DFT results

optB86b-vdW gives tetragonal Ba3InS4Cl (I4/mcm, #140) a lattice constant a of 8.311 Å and a lattice constant c of 14.418 Å. Experiment gives it a = 8.361, c = 14.381 Å (296 K, diffraction).
r2SCAN+D3 gives tetragonal silver indium sulfide a lattice constant a of 5.868 Å and a lattice constant c of 11.254 Å. Experiment gives it a = 5.828, c = 11.19 Å (chalcopyrite, L.T., 298 K).
PBE+D3 gives hexagonal vanadium diboride a lattice constant a of 2.969 Å and a lattice constant c of 2.985 Å. Measurements on it find a = 2.998, c = 3.055 Å (C32 (AlB2 type)).
revPBE+D3 gives Ni3Sn-type Mg0.75Cd0.25 a lattice constant a of 6.164 Å and a lattice constant c of 4.904 Å. As measured, Mg0.75Cd0.25 (P63/mmc) has a = 6.26, c = 5.07 Å (D0_19, phase below 160 °C).
RPBE predicts that B2 YIr has a lattice constant a of 3.457 Å. Experiment gives it a = 3.4 Å (diffraction).
DFT-PBE predicts that orthorhombic barium zinc fluoride (Cmc21, #36) has a lattice constant a of 4.229 Å, a lattice constant b of 14.937 Å and a lattice constant c of 5.951 Å. When BaZnF4 (Cmc21) is measured, a = 4.197, b = 14.546, c = 5.839 Å (295 K, diffraction, on the paper's own axes).
RPBE gives minium (red lead) a lattice constant a of 9.232 Å and a lattice constant c of 6.848 Å. As measured, it has a = 8.806, c = 6.564 Å (tetragonal).
optB86b-vdW gives NiNb2O6 (Pbcn) a lattice constant a of 13.991 Å, a lattice constant b of 5.685 Å and a lattice constant c of 5.024 Å. When it is measured, a = 14.023, b = 5.677, c = 5.018 Å (columbite, orthorhombic, 300 K, Pbcn setting, powder XRD, on the paper's own axes).
HSEsol gives kosmochlor (NaCrSi2O6) a lattice constant a of 9.520 Å, a lattice constant b of 8.647 Å, a lattice constant c of 5.247 Å and a cell angle β of 107.71 degrees. In the lab, it shows a = 9.579, b = 8.722, c = 5.267 Å (single crystal, 297 K, single-crystal X-ray diffraction, on the paper's own axes).
DFT-HSE06 gives β-pyrochlore CsOs2O6 a lattice constant a of 10.144 Å. In the lab, it shows a = 10.149 Å (β-pyrochlore).
DFT-PBE predicts that orthorhombic molybdenum diiodide (Cmce, #64) (remark: it relaxed far from the starting structure) has a lattice constant a of 17.475 Å, a lattice constant b of 12.872 Å and a lattice constant c of 12.867 Å. When MoI2 (Cmce) is measured, a = 15.803, b = 12.562, c = 12.562 Å (diffraction, on the paper's own axes).
DFT-PBE predicts that orthorhombic GdNi (Cmcm, #63) has a lattice constant a of 3.774 Å, a lattice constant b of 10.392 Å and a lattice constant c of 4.220 Å. In experiments on it, a = 3.764, b = 10.329, c = 4.242 Å (diffraction, on the paper's own axes).